crystal, symmetry, case, experimental value, method, remark, result
rhombohedral TaRu11, "R32, No. 155", -, -, GFN1-xTB (tight binding), -, lowest optical phonon at the zone centre (negative if imaginary) 104.3 cm⁻¹
LaRh3Co3Sn4, P-6m2, -, -, PBE, -, lattice constant a 7.557 Å; lattice constant c 4.003 Å
tetragonal Sr2RuO2S2, "I4/mmm, No. 139", -0.75% biaxial strain parallel to (110), -, CHGNet 0.3.0 (machine-learned potential), -, "energy relative to the unstrained cell 0.722 meV/atom; mean in-plane stress, positive in tension -0.876 GPa"
cubic Y12Co6Pb, "Im-3, No. 204", -, -, PBE, -, lattice constant a 9.710 Å
trigonal CaZn2P2, "P-3m1, No. 164", -, -, B3LYP, -, computed smallest direct gap 2.273 eV
cubic LaYAl2O6, "Fm-3m, No. 225", -, -, PBEsol, -, mean electron mass 0.48 m_e
rhombohedral SnSb7, "R-3, No. 148", -, -, PET-MAD-S 1.6 (machine-learned potential), -, shear modulus (Hill average) 19.89 GPa; Young's modulus (Hill average) 50.59 GPa
rhombohedral Tl3SbS3, "R3m, No. 160", uniaxial [11-20] strain of +2.25%, "unstrained Tl3SbS3 (R3m): highest zone-centre phonon = 326 cm⁻¹ (powder, 77 K, infrared absorption)", r²SCAN, without LO-TO splitting, top optical phonon 323 cm-1
monoclinic TaNb3P4, "Cc, No. 9", "50% unlike-species pairs, Cc ordering", -, PBE, -, energy relative to the C2 order 0.115 meV/atom
monoclinic tellurium, "C2/m, No. 12", -, -, LAK, -, mean Fermi velocity 5.561 10⁵ m/s
trigonal lithium aluminum oxide, "P3m1, No. 156", -, LiAlO2 (phase not stated): formation enthalpy = -1189.6 kJ/mol (298 K), optB88-vdW, -, energy of formation -2.81 eV/atom
orthorhombic manganese telluride, "Cmcm, No. 63", uniaxial [010] strain of +2.4%, unstrained MnTe (P63/mmc): volume = 25.08 Å³/atom (diffraction), PBEsol, -, volume 20.8 Å³/atom